According to GGA-PBEsol, spinel MgV2O4 (space group No. 227) (under biaxial strain of +2% in the (001) plane) (remark: not the ground state) has an electronic DOS in a window of about ±0.4 eV centered on the Fermi energy of 0.618 states/eV per atom, a spin polarization near the Fermi level of 77.35 %, a largest atomic spin magnetic moment of 1.531 μ_B, a strain energy of 3.087 meV atom⁻¹ and a half-trace of the in-plane stress tensor (compression negative) of 1.773 GPa. Experiment gives MgV2O4 (Fd-3m) an ordered moment of 0.47 μB (for V, the component along c, at a low temperature, by neutron diffraction, on a single crystal).